crystal & symmetry & functional & volume [Å³/atom] & experiment \\
\hline
anti-Ruddlesden-Popper Ca$_{4}$P$_{2}$O & - & r2SCAN & 22 & - \\
monoclinic Co$_{5}$Pt$_{7}$ & Cm & r2SCAN & 14 & - \\
Sm2Zr2O7 & Fd-3m & HSE06 & 14 & - \\
orthorhombic Tb$_{3}$Cu$_{4}$Sn$_{4}$ & Immm & r²SCAN+rVV10 & 20 & - \\
rhombohedral Al$_{2}$CS & R$\bar{3}$m & r2SCAN & 16 & - \\
rhombohedral Mn$_{2}$NiPtSb$_{2}$ & R3m & r2SCAN & 19 & - \\
hexagonal Ba$_{3}$Ga$_{2}$Al$_{3}$ & P6$_{3}$/mmc & r2SCAN & 28 & - \\
rhombohedral Sc$_{3}$Ir$_{4}$In & R$\bar{3}$m & r2SCAN & 17 & - \\
orthorhombic YInTe$_{3}$ & Cmc2$_{1}$ & r²SCAN+rVV10 & 36 & - \\
monoclinic calcium ferrate(IV) (CaFeO$_{3}$) & P2$_{1}$/c & HSE06 & 11 & - \\
SrAs2S4 & P1 & r2SCAN & 26 & - \\
hexagonal Ti$_{5}$P$_{3}$ & P6$_{3}$/mcm & r2SCAN & 14 & - \\
SrGd2O4 & Pnma & r2SCAN & 15 & volume 15.12 Å³/atom (diffraction) \\
monoclinic Na$_{2}$CoGaO$_{4}$ & Pc & HSE06 & 13 & - \\
cubic iron disilicide (FeSi$_{2}$) & Fm$\bar{3}$m & r2SCAN & 13 & FeSi2 (P4/mmm): volume 12.47 Å³/atom (diffraction) \\
ThFeAl & C2/m & r2SCAN & 20 & - \\